First-principles data

According to PET-OMAD-S (machine-learned potential), HgZnSTe (R3m) has a V/N of 27 A^3/atom.

At the PET-OMat-S (machine-learned potential) level, Cd$_2$SSe (P4/mmm) (at 4 GPa) shows a V/N of 21 A^3/atom.

At the PET-OMat-S (machine-learned potential) level, PbAgLi$_2$ (F$\bar{4}$3m) shows a V/N of 19 A^3/atom. As measured, it has a volume of 18.61 Å³/atom (diffraction).

At the GGA-PBEsol level, Al$_2$Ta$_3$C$_3$Si$_2$ (R3m) (under biaxial strain of -0.75% in the (10$\bar{1}$0) plane) shows a V/N of 13 A^3/atom.

According to PBE+D3(BJ), cubic barium dichloride (Fm$\bar{3}$m) (+0.5% [001] uniaxial strain) has a V/N of 33 A^3/atom. In experiments on unstrained BaCl2 (Fm-3m), the volume is 32.95 Å³/atom (diffraction).

At the GGA-PBE level, NiPdGeSi (Pm) shows a V/N of 15 A^3/atom.

At the GGA-PBE level, VTi$_3$Si$_4$ (Pmmm) shows a V/N of 14 A^3/atom.

According to WC, In2AlP2Sb (Imm2) (-1% biaxial strain in the (001) plane) has a V/N of 27 A^3/atom.

At the GGA-PBE level, Zn4InGaO7 (P63/mmc) (+1.2% biaxial strain in the (0001) plane) shows a V/N of 12 A^3/atom.

According to GGA-PBE, Zr3GeO8 (Immm) (-1% uniaxial strain along [010]) has a V/N of 12 A^3/atom. Measurements on unstrained Zr3GeO8 (I-42m) find a volume of 10.91 Å³/atom (diffraction).

At the PET-OMat-S (machine-learned potential) level, GaNi$_2$Ru (Fm$\bar{3}$m) (at 4 GPa) shows a V/N of 12 A^3/atom.

According to r2SCAN+D3(BJ), Ga4Se3S (P3m1) (-4.5% biaxial strain in the (0001) plane) has a V/N of 22 A^3/atom.

At the PET-OMAD-S (machine-learned potential) level, NbTa$_5$N$_6$ (P$\bar{6}$) (+1.2% [11$\bar{2}$0] uniaxial strain) shows a V/N of 11 A^3/atom.

At the MACE-MPA-0 (machine-learned potential) level, SnSi3O8 (Immm) (+3% biaxial strain in the (010) plane) shows a V/N of 10 A^3/atom.

According to GGA-PBE, orthorhombic tridymite (silicon dioxide) (C222$_1$) (+2% [010] uniaxial strain) has a V/N of 16 A^3/atom. When unstrained SiO2 (C2221) is measured, the volume is 15.08 Å³/atom (diffraction).

According to PBEsol+SOC, rock-salt tin monotelluride (Fm$\bar{3}$m) has a V/N of 31 A^3/atom. In the lab, it shows a volume of 31.45 Å³/atom (diffraction).